Calculated properties

With HSE06@PBE, we obtain for tetragonal magnesium zinc oxide (MgZnO$_2$) (space group P4/mmm, #123) a computed smallest valence-to-conduction band gap at the same k-point of 4.557 eV. Experiment gives MgZnO2 (alloy, P63mc) a band gap of 4.5 eV (film).